compound	symmetry	system	functional	remark	result	expt.
tetragonal Co2Mn	I4/mcm	-	PET-OMat-S (machine-learned potential)	-	elastic stiffness coefficient c11 187.2 GPa; elastic stiffness coefficient c12 192.4 GPa; elastic stiffness coefficient c13 154.6 GPa; elastic stiffness coefficient c33 312.2 GPa; elastic stiffness coefficient c44 66.89 GPa	-
VC	P-6m2	+2% biaxial strain in the (0001) plane	WC	-	lowest zone-center optical phonon frequency (negative if imaginary) 485.2 cm⁻¹	-
orthorhombic TaNbRu5Co	Pmm2	-	PET-OMat-S (machine-learned potential)	-	volume per atom 14.4 A^3/atom	-
trigonal GeSi3C4	P3m1	+0.75% uniaxial strain along [0001]	PET-OMat-S+D3(BJ) (machine-learned potential)	-	volume per atom 10.7 A^3/atom	-
rhombohedral MgScGaO4	R3m	-1.5% biaxial strain in the (0001) plane	r2SCAN meta-GGA	doubtful	directional harmonic mean hole mass ⟨1/mh*⟩⁻¹ 1.503 m_0	-
tetragonal MgAlLuO4	I4mm	-	SevenNet-0 (machine-learned potential)	-	E_form -2.44 eV/atom	-
Pb3ZrHf2O9	P4mm	-	optB88-vdW	-	directional harmonic mean hole mass ⟨1/mh*⟩⁻¹ 0.596 m_0	-
orthorhombic WMo3Se8	Pmm2	-	HSE06@PBE	-	calculated energy band gap 1.30 eV	-
cubic Ga4Sb3P	P-43m	-	r2SCAN meta-GGA	-	volume per atom 26.5 A^3/atom	-
tetragonal Al3As2Sb	I-4m2	-	GW (G0W0 from PBE)	-	calculated minimum direct band gap 1.963 eV	-
hexagonal RhCo	P-6m2	+1% biaxial strain in the (0001) plane	DFT (PBE)	-	lattice parameter a 2.687 Å; cell parameter along the c axis 4.173 Å; ρ 10.30 g/cm^3; ⟨dNN⟩ 2.600 Å; shortest Rh–neighbor distance in the first coordination shell 2.600 Å; longest Rh–neighbour distance in the first coordination sphere 2.687 Å	-
In2S3	R-3c	+1% biaxial strain in the (10-10) plane	rev-vdW-DF2	-	volume per atom 23.1 A^3/atom	unstrained In2S3 (R-3c): volume = 21.83 Å³/atom (diffraction)
tetragonal CrTaO4	I41md	+0.8% biaxial strain in the (110) plane	vdW-DF-C09	-	max. atomic spin moment ms 2.676 Bohr magnetons	-
orthorhombic CoNi3Si8	Pmmm	+1% biaxial strain in the (001) plane	DFT (PBEsol)	-	calculated energy band gap 0.00 eV	-
B1 MgO	-	-2.4% uniaxial strain along [111]	GW (G0W0 from PBE)	-	calculated energy band gap 7.68 eV	unstrained MgO (magnesia, Fm-3m): band gap = 7.8 eV
rhombohedral Bi3SbTe6	R3m	+1% biaxial strain in the (0001) plane	PBE+D3(BJ)	-	strain along the (0001) plane normal -1.097 %	-